First-principles data

PBE run on BaSnO2(010) slab (P2_1/c), t_film = 10.9 Å finished: surface energy = 0.27 J/m²
PET-MAD-S 1.6+D3(BJ) (machine-learned potential) run on CsNaF2 (R-3m) finished: elastic tensor component C44 = 20.66 GPa, Voigt-Reuss-Hill Poisson ratio ν_VRH = 0.324, longitudinal sound velocity vl (polycrystalline) = 3.542 km s⁻¹, transverse elastic wave velocity in the polycrystal = 1.808 km s⁻¹, Debye temperature ΘD from the average sound velocity = 227.8 K
r2SCAN run on CsRbO2(100) slab (Imm2), t_film = 6.3 Å finished: average nearest-neighbor distance = 2.183 angstrom, film thickness measured between the outermost atomic centers = 4.327 angstrom, shortest interatomic contact = 1.499 angstrom
PBE run on Ta2WCN2 (Amm2) finished: E_f = -0.74 eV per atom
PBE run on NbTiO4 (I-4m2) finished: average DOS within approximately ±0.2 eV of the Fermi level = 0.581 states/eV per atom, spin polarisation in the vicinity of the Fermi level = 73.27 %, maximum spin magnetic moment on a single atom = 0.411 μ_B
PBE+D3(BJ) run on MgGaAlO4 (Imma), neutral aluminum-on-magnesium antisite defect (Al_Mg), 28-atom cell, μi = μi(pure element) (remark: doubtful: it includes the strain energy of another functional's geometry) finished: ΔEf = 2.04 eV
PET-MAD-S 1.6 (machine-learned potential) run on GaBNSb (P3m1) finished: bulk modulus B0 = 99 GPa
r2SCAN+D3(BJ) run on BeCdHgSe3 (P3m1), substitutional gallium on the beryllium site (Ga_Be), substitution level 1/4 (remark: doubtful: the moment doesn't fit the electron count, so bands are partly filled on this k-mesh) finished: total spin moment ms of the cell = 0.667 μ_B, maximum spin magnetic moment on a single atom = 0.146 μ_B
PBE run on SrInAl2Sb (P3m1) finished: average DOS within approximately ±0.2 eV of the Fermi level = 0.312 states/eV per atom
PBE run on TaWO4(010) slab (Cmmm), t_film = 14.2 Å finished: surface energy = 1.19 J/m²
PBE run on delta′-niobium nitride(10-10) slab, t_film = 7.7 Å finished: surface energy = 2.15 J/m²
PBE run on GaAl2As3, (100) slab, thickness ≈ 10 Å, indexed as {110} in the underlying cubic cell, Sb substituted for the outermost As finished: ionization energy = 4.64 eV
PBEsol run on Ge2Si3(001) slab (C2/m), slab thickness 10.6 Å, H-passivated finished: theoretical energy gap = 0.99 eV
PBEsol run on HgZn4Se3Te2 (R3m) finished: unit-cell parameter a = 4.158 angstrom, c-axis lattice parameter = 51.46 angstrom, crystallographic density Dx = 6.171 g/cm3, average nearest-neighbor distance = 2.509 angstrom, shortest interatomic contact = 2.431 angstrom
PET-OMat-S (machine-learned potential) run on MoReS4 (Pmma) (remark: doubtful: it includes the strain energy of another functional's geometry) finished: E_f = -0.60 eV per atom
PET-MAD-S 1.6 (machine-learned potential) run on L12 zirconium trialuminide (Pm-3m) finished: E_f = -0.51 eV per atom [measured: ZrAl3 (D023 tetragonal (tI16), I4/mmm): formation enthalpy -206.4 kJ/mol (298 K, solution calorimetry in liquid Al)]